Computed values

K2Mg2SbAs (space group Imma) | r2SCAN | ΔE_f -0.79 eV per atom
trigonal HfZrSSe3 (space group P3m1), substitutional bismuth impurity at the selenium site (site 1 of 3), 1 out of 12 | PBE+D3(BJ) | lattice constant a 3.675 Å | lattice constant c 12.20 Å | avg. dopant–NN distance (3 neighbors) 3.029 Å | change in cell volume per atom 0.672 %
tetragonal HfTiZr2O8 (space group I-42m), neutral vacant zirconium site, simulation box of 24 atoms | PBEsol | net spin magnetic moment per cell 4 Bohr magnetons | largest single-site spin moment (m_max) 0.417 Bohr magnetons
reidite (ZrSiO4) (space group I41/a) | MACE-MPA-0+D3(BJ) (machine-learned potential) | ΔE_f -3.29 eV per atom; vs observed: ZrSiO4 (zircon, I41/amd): formation enthalpy = -2033.4 kJ/mol
tetragonal CuO (space group P42/mmc), (101) face, 5.1 Å slab | PBE | average distance from each atom to its closest neighbor 1.859 Å | slab thickness d between the centres of the outermost atoms 3.595 Å | min. internuclear distance 1.834 Å
monoclinic TaNb (space group P21/m), (100) face, 8.4 Å slab | PET-OMAD-S (machine-learned potential) | surface formation energy 2.55 J/m^2
ZrO2 (space group Pca21), (100) surface, 5.3 Å film | PBE (remark: doubtful: the cells may differ in a second way, such as a distortion that only some of them made, so their differences needn't come from the stated change) | theoretical bandgap energy 3.75 eV; vs observed: bulk ZrO2 (phase not stated): band gap = 5.8 eV
orthorhombic In2BrI (space group Amm2) | PBEsol | bulk modulus 22 GPa
trigonal CdHg2S3 (space group P3m1), substitutional indium impurity at the cadmium site, 1 out of 4 | PBE | lattice constant a 4.249 Å | lattice constant c 10.40 Å | avg. dopant–NN distance (4 neighbors) 2.547 Å | change in cell volume per atom 1.355 %
rhombohedral BN, 2D form, 2-layer stack | LDA | energy of cleavage 0.16 J/m^2
tetragonal InBi (space group P4/nmm) | revPBE (remark: doubtful) | electronic density of states near the Fermi level (within about 0.2 eV) 0.278 states/eV per atom
rhombohedral W4Cr (space group R-3m) | PET-OMat-S (machine-learned potential) (remark: without LO-TO splitting) | highest optical phonon frequency at Γ 253 cm⁻¹
trigonal MgGeN2 (space group P3m1) | HSE06@PBE | theoretical direct band gap 1.386 eV; vs observed: MgGeN2 (Pna21): band gap = 4.28 eV (film, optical transmittance)
rhombohedral MnS (space group R-3m), neutral manganese interstitial, simulation box of 28 atoms | PBEsol | net spin magnetic moment per cell 3 Bohr magnetons
tetragonal ZrTaC2 (space group P4/mmm), neutral vacant tantalum site, vs. pure elements, 32 atoms/cell | PBE | defect formation energy 5.64 eV
fluorite-type PtAl2, (111) face, 3.4 Å slab | PBE (remark: doubtful: it includes the strain energy of another functional's geometry) | surface formation energy 1.14 J/m^2
Si2CGe (space group Cm), (010) surface, 5.1 Å film | RPBE | electronic density of states near the Fermi level (within about 0.2 eV) 0.391 states/eV per atom
triclinic Li8Se3SO16 (space group P1) | r2SCAN | enthalpy of mixing ΔH_mix from the P21/c end members Li2SO4 and Li2SeO4 1.739 meV per atom
Ge7Si (space group R3m) | PBE | lattice constant a 4.053 Å | lattice constant c 39.62 Å
orthorhombic GaAl4Sb5 (space group Imm2), (100) face, 8.7 Å slab | MACE-MPA-0 (machine-learned potential) | surface formation energy 0.50 J/m^2
6H-ZnS, (10-10) face, 10.9 Å slab | HSE06@PBE | VBM depth below vacuum 5.88 eV; vs observed: ZnS (phase not stated): ionisation energy = 7.5 eV (photothreshold)
Cd4SSeTe2 (space group R3m), (11-20) surface, 4.4 Å film | r2SCAN | VBM depth below vacuum 5.84 eV
monoclinic Ni2Al5 (space group C2/m), neutral vacant aluminum site (next to 8 Al and 5 Ni), in the nickel-rich limit, using a cell of 28 atoms | PET-OMat-S (machine-learned potential) | defect formation energy 0.41 eV
chalcopyrite AgGaS2, (110) face, 8.2 Å slab | PBE | electron affinity χ 4.38 eV
tetragonal BaTeS2 (space group P-421m), (100) face, 10.8 Å slab | PBEsol | VBM depth below vacuum 5.10 eV
WMoN2 (space group Pmm2), neutral W vacancy, 32-atom cell | PBE | electronic density of states near the Fermi level (within about 0.4 eV) 0.436 states/eV per atom
trigonal Al2AsSb (space group P3m1), (11-20) face, 4.2 Å slab | PBEsol | theoretical bandgap energy 1.65 eV
chalcopyrite CuBS2, (110) face, 3.5 Å slab | PBE | electron affinity χ 3.69 eV
orthorhombic Be3ZnO4 (space group Amm2) | SevenNet-0 (machine-learned potential) | ΔE_f -2.35 eV per atom
hexagonal Nb2WMoS8 (space group P-6m2), substitutional bromine impurity at the sulfur site (site 1 of 4), 1 out of 24 | rev-vdW-DF2 | substitution energy -0.26 eV
tetragonal CSiO4 (space group I41md), substitutional phosphorus impurity at the oxygen site (1-fold site), 1 out of 16 | revTPSS (remark: doubtful: it includes the strain energy of another functional's geometry) | substitution energy 6.45 eV
Mg2Zn2SeTe3 (space group Pm) | PBE+D3(BJ) | electron effective mass 0.12 mₑ